Computed values

PET-OMat-S (machine-learned potential) predicts that ZrHfGe2O8 in I-4 (under 10 GPa) has a volume of 10.2 Å³/atom.
HSE06@PBE gives SnSe2 in Ibam (+1.5% [100] uniaxial strain, lateral dimensions fixed) a calculated band gap of 2.20 eV. Experimentally, unstrained SnSe2 (trigonal, P-3m1) has a band gap of 0.97 eV.
r2SCAN gives Au5Rb in P6/mmm a volume of 22.0 Å³/atom. Measurements on Au5Rb (P6/mmm) find a volume of 21.29 Å³/atom (diffraction).
HSE06@PBE predicts that InPS4 in I-4 (+3% [100] uniaxial strain, lateral dimensions fixed) has a calculated smallest direct gap of 3.415 eV. In experiments on unstrained InPS4 (I-4), the band gap is 3.44 eV.
PBE predicts that B8N7P in Cm (-1.6% uniaxial strain along [100]) has a volume of 6.5 Å³/atom.
PBE+D3(BJ) predicts that Ta2MoWS8 in P3m1 has a lattice constant a of 3.227 Å, a lattice constant c of 24.05 Å, a density of 6.874 g/cm³, a mean distance to the nearest neighbour of 2.434 Å, a shortest distance from S to its first shell of neighbours of 2.415 Å and a longest distance from S to its first shell of neighbours of 2.452 Å.
PBE gives HfSmSi in I4/mmm (under 2 GPa) a density of states within about 0.2 eV of the Fermi level of 3.001 states/eV per atom, a spin polarisation near the Fermi level of 76.56 % and a largest spin moment on one atom of 5.676 μB.
PBEsol predicts that Zr2AlKO6 in P4/mmm has a volume of 13.3 Å³/atom.
PBEsol gives InCsCl4 in P4_2/nmc (under 2 GPa) a volume of 32.3 Å³/atom.
r2SCAN gives LuTlO2 in R-3m a lowest optical phonon at the zone centre (negative if imaginary) of 28.01 cm⁻¹.
PBE gives AlYO3 in I4/mcm a mean electron mass of 0.64 m_e.
RPBE gives Co3SeSn2Te in R3m (remark: doubtful: it includes the strain energy of another functional's geometry) an energy of formation of 0.02 eV/atom.
RPBE predicts that ZnAgLa2Sb4 in P-4m2 ((001) biaxial strain, ε = -1%) has a calculated band gap of 0.00 eV.
PET-OMat-S (machine-learned potential) gives SiGe in Cm (+1.5% uniaxial strain along [100]) a volume of 22.1 Å³/atom.
LDA (VWN) gives B3 AlSb (remark: doubtful) a mean electron mass of 0.07 m_e. Experiment gives it an electron mass of 0.3 m_e (mean value).
PBE gives Sn5In2 in C2/m (-1% strain applied along the [100] axis) a longest distance from In to its first shell of neighbours of 3.879 Å.
LDA predicts that BN in Fmm2 (-1% strain applied along the [010] axis) has a lowest optical phonon at the zone centre (negative if imaginary) of 757.5 cm⁻¹.
LDA gives Ga4Te2SeS in P3m1 a lowest optical phonon at the zone centre (negative if imaginary) of 11.82 cm⁻¹.
r2SCAN gives MoNbSe4 in P-6m2 a density of states within about 0.2 eV of the Fermi level of 0.461 states/eV per atom.
EAM (force field) gives PtFe7 in Im-3m a lowest optical phonon at the zone centre (negative if imaginary) of 102.6 cm⁻¹.
MACE-MPA-0 (machine-learned potential) predicts that MoTiN2 in P6_3/mmc (+2% (0001) biaxial strain, out-of-plane dimension fixed) has an energy relative to the unstrained cell of 20.00 meV/atom and a mean in-plane stress, positive in tension of 15.17 GPa.
r2SCAN+D4 predicts that AlB7As8 in Pmm2 has a mean electron mass of 0.33 m_e.
SevenNet-0 (machine-learned potential) predicts that a two-dimensional structure of SnSe (+1.2% in-plane biaxial strain) has an energy relative to the unstrained cell of 1.750 meV/atom and a mean in-plane stress, positive in tension of 0.474 N/m.
PBEsol+D3(BJ) predicts that Cd2CaSb2 in P-3m1 has a volume of 26.4 Å³/atom. Experiment gives it a volume of 28.44 Å³/atom (diffraction).